PBE predicts that ordered Mg0.5Zn0.5O (P-4m2) (+1% biaxial strain parallel to (001)) has a mean atomic volume of 12 Å³/atom.
Measurements on LiBr (Fm-3m) find a volume of 20.81 Å³/atom (diffraction). rev-vdW-DF2 predicts that LiBr (lithium bromide) (I4/mmm) has a mean atomic volume of 24 Å³/atom.
PET-OMAD-S (machine-learned potential) predicts that Zr2CSi (R-3m) has a mean atomic volume of 16 Å³/atom.
rev-vdW-DF2 predicts that Al3B3N4P2 (P3m1) has a mean atomic volume of 13 Å³/atom.
GFN1-xTB (tight binding) predicts that CuAu-ordered Ga2PAs (P-4m2) has a mean atomic volume of 23 Å³/atom.
In the lab, Ca3NAs (Pnma) shows a volume of 21.54 Å³/atom (diffraction). PBEsol gives Ca3NAs (Pm-3m) a mean atomic volume of 21 Å³/atom.
PBE gives NbSbO5 (Cc) (-2.4% biaxial strain parallel to (001)) a mean atomic volume of 12 Å³/atom.
optB88-vdW predicts that TaNbO5 (Pm) has a mean atomic volume of 14 Å³/atom.